Computed values

Formula, Symmetry, Case, Method, Remark, Result, lab value
CdZn4Se5, R3m, -0.75% biaxial strain in the (0001) plane, HSE06, -, calculated band-gap energy 1.88 eV, "Cd0.2Zn0.8Se (alloy, zincblende, F-43m): band gap 2.37 eV (film, 300 K, spectroscopic ellipsometry)"
trigonal Zr3S4Te2, P-3m1, under 6 GPa, rVV10, -, calculated band-gap energy 0.00 eV, -
rhombohedral LuSc2N, R-3m, -, HSE06, -, average volume per atom 19.3 Å³/atom, -
orthorhombic ordered Cs0.5Rb0.5K0.75Na0.25S, Fmm2, -, PBEsol, -, orientationally averaged effective hole mass (harmonic average) 1.831 m_0; Hill shear modulus 7.82 GPa; aggregate Young's modulus Y (VRH) 20.37 GPa; highest Gamma-point phonon wavenumber of the calculated cell 191.9 1/cm; formation energy referenced to the P4mm phases of CsRbNa2S2 and CsRbK2S2 9.396 meV/atom; Poisson's ratio from the Hill-averaged bulk and shear moduli 0.301, -
tetragonal Sc2RuFe, P4/mmm, -, r2SCAN, doubtful, formation energy per atom -0.28 eV atom⁻¹, -
FeCo4Mn, P6/mmm, +2.4% uniaxial strain along [0001], PBEsol+SOC, doubtful, DOS near E_F (about ±0.2 eV) 0.983 states/eV per atom; maximum local spin moment 2.940 μ_B; largest magnitude of the atomic orbital moment μ_L 0.046 μ_B, -
orthorhombic BaSrPdAg, Amm2, +2% (001) biaxial strain, MS1, -, average volume per atom 32.4 Å³/atom, -
tetragonal Rh2PdZn3, P4/mmm, under 12 GPa, PET-OMAD-S (machine-learned potential), -, lowest optical phonon frequency at Γ (imaginary shown as negative) 119.7 1/cm, -
rhombohedral ordered Si0.25Ge0.75, R3m, -3% (0001) biaxial strain, r2SCAN+rVV10, -, "total energy per atom referenced to zero strain 26.07 meV/atom; average in-plane normal stress (+ tensile, − compressive) -6.710 GPa", -
trigonal In3Al2GaSb6, P31m, +1.5% (0001) biaxial strain, r2SCAN, -, a 7.873 Å; length of lattice vector c 7.351 Å; mass density 5.044 g/cm^3; avg. NN distance r_NN 2.727 Å; shortest Al nearest-neighbour distance 2.681 Å; distance from Al to its farthest first-shell neighbor 2.752 Å, -
tetragonal Pt3Ni2In, P4/mmm, -, LDA, "doubtful: the cells may be in different spin or electronic states, so their differences needn't come from the stated change", average volume per atom 13.9 Å³/atom, -
cubic NaCaBi, F-43m, -, r2SCAN, -, Tr(κ_L)/3 at 300 K 5.096 W/(m K); directionally averaged lattice thermal conductivity at 300 K without isotope scattering 5.137 W/(m K), -